Computed values

crystal  symmetry  case  method  remark  result  lab value
tetragonal Ba<sub>2</sub>Ag<sub>2</sub>CoO<sub>2</sub>Se<sub>2</sub>  I4/mmm, No. 139  -  r2SCAN  doubtful: it relaxed to a cell whose proportions differ from the given one's by over 8%  DOS near E<sub>F</sub> (about ±0.2 eV) 0.053 states/eV per atom; spin polarisation in the vicinity of the Fermi level -24.35 %; highest spin magnetic moment among all atomic sites 2.537 μ_B  ordered moment = 3.97 μB (for Co, 5 K, powder neutron diffraction)
trigonal Pd<sub>3</sub>TeSe<sub>5</sub>  P3m1, No. 156  fixed Pt<sub>3</sub>TeSe<sub>5</sub> cell  rVV10  -  DOS near E<sub>F</sub> (about ±0.2 eV) 0.501 states/eV per atom  -
tetragonal Ti<sub>2</sub>Mo<sub>2</sub>N<sub>3</sub>  I4/mmm, No. 139  -  HSE06  -  B<sub>0</sub> 321 GPa  -
trigonal Ta<sub>2</sub>Mo  P-3m1, No. 164  -  SevenNet-l3i5 (machine-learned potential)  -  formation energy -0.1 eV/atom  -
triclinic Zn<sub>3</sub>CdAl<sub>4</sub>As<sub>4</sub>O<sub>4</sub>  P1, No. 1  -  HSE06  -  formation energy -1.1 eV/atom  -
tetragonal YAuP<sub>2</sub>  I-4m2, No. 119  fixed YNiP<sub>2</sub> cell  LDA  -  DOS near E<sub>F</sub> (about ±0.2 eV) 0.199 states/eV per atom; mean carrier speed at the Fermi energy 6.398 10⁵ m/s  -
rhombohedral Ga<sub>5</sub>P<sub>4</sub>As  R3m, No. 160  -  LDA  -  V/N 20 Å³ per atom  -
CuIrGeS4  Imma  -  SOGGA  -  V/N 17 Å³ per atom  -
CdSnS2  C2/m  -1.2% biaxial strain in the (001) plane  r2SCAN  -  E(ε) − E(0) 2.399 meV per atom; mean biaxial stress (tension positive) -1.449 GPa  -
tetragonal Li<sub>2</sub>TlAsS<sub>4</sub>  I-42m, No. 121  -  MACE-MPA-0 (machine-learned potential)  -  formation energy -0.6 eV/atom  -
In4P2AsSb  P3m1  at 4 GPa  HSE12s  -  calculated smallest valence-to-conduction band gap at the same k-point 0.184 eV  -
Y2ScInN4  Cmmm  at 8 GPa  PBEsol  -  V/N 13 Å³ per atom  -
orthorhombic In<sub>4</sub>S<sub>4</sub>TeSe  Imm2, No. 44  +4.5% shear, axes [010] and [001]  r2SCAN  -  ε(0) 8  -
hexagonal Ti<sub>4</sub>ZnInO<sub>2</sub>  P-6m2, No. 187  (10-10) biaxial strain, ε = -1.2%  r2SCAN  without LO-TO splitting  highest phonon wavenumber at q = 0 (without LO–TO splitting) 491 1/cm  -
CrCo2Al  I4/mmm  -  r2SCAN  -  lattice parameter along the a axis 4.007 Å; lattice parameter c 5.661 Å; ρ 7.190 g/cm^3; ⟨d<sub>NN</sub>⟩ 2.453 Å; mean Cr–neighbor distance (8 nearest neighbors) 2.453 Å  -
SC16 gallium(III) arsenide  -  +2% strain applied along the [001] axis  SevenNet-l3i5 (machine-learned potential)  -  V/N 22 Å³ per atom  unstrained GaAs (F-43m): volume = 22.59 Å³/atom (diffraction)
monoclinic PoTeSe<sub>4</sub>  P2/m, No. 10  +3.6% shear, axes [100] and [010]  HSE06+D3(BJ)  -  calculated smallest valence-to-conduction band gap at the same k-point 0.610 eV  -
rhombohedral HfTeF<sub>2</sub>  R3m, No. 160  -  PBEsol  -  ε(0) 18  -
hexagonal MgPdGa  P-6m2, No. 187  -  r2SCAN  -  room-temperature resistivity 9 micro-ohm cm  -
tetragonal Cu<sub>3</sub>AgCl<sub>4</sub>  I-42m, No. 121  (001) biaxial strain, ε = -0.8%  MACE-MPA-0+D3(BJ) (machine-learned potential)  -  lowest optical phonon frequency at Γ (imaginary shown as negative) 18.70 1/cm  -
BaCu2  Fd-3m  -  PBEsol  -  B<sub>0</sub> 53 GPa  -
rhombohedral Al<sub>5</sub>AsSb<sub>4</sub>  R3m, No. 160  -  r²SCAN+D3(BJ)  -  calculated band gap E<sub>g</sub> 0.9 eV  -
LaYCuGe  Amm2  -  PET-MAD-S 1.6 (machine-learned potential)  -  V/N 25 Å³ per atom  -
tetragonal LiBSe<sub>2</sub>  I-42d, No. 122  at 4.5 GPa  r²SCAN+D3(BJ)  -  calculated band gap E<sub>g</sub> 2.0 eV  -